According to DFT-LDA, GaIn3Te4 (I422) ((001) in-plane biaxial strain of +1.5%) has an atomic volume of 29.0 Å3/atom.
At the SCAN level, TiSi (P4/nmm) shows an atomic volume of 15.0 Å3/atom.
According to revTPSS, Al2Ta (Fm-3m) has an atomic volume of 19.9 Å3/atom.
At the r²SCAN level, TiSrO3 (R3m) shows an atomic volume of 12.0 Å3/atom. Experiment gives TiSrO3 (Pm-3m) a volume of 11.91 Å³/atom (diffraction).
According to GGA-PBEsol, AlTi6SiC4 (P-6m2) ((0001) in-plane biaxial strain of +1%) has an atomic volume of 12.3 Å3/atom.
At the r²SCAN+rVV10 level, graphite (C) (P63/mmc) shows an atomic volume of 8.7 Å3/atom. Experimentally, it has a volume of 8.82 Å³/atom (diffraction).
According to RPBE, zinc-blende CuCl (F-43m) (-1% uniaxial strain parallel to [001]) has an atomic volume of 21.4 Å3/atom. In the lab, unstrained CuCl (F-43m) shows a volume of 19.90 Å³/atom (diffraction).
According to GGA-PBEsol, PbHg2ZnTe4 (Pmm2) (+0.5% biaxial strain in the (001) plane) has an atomic volume of 35.2 Å3/atom.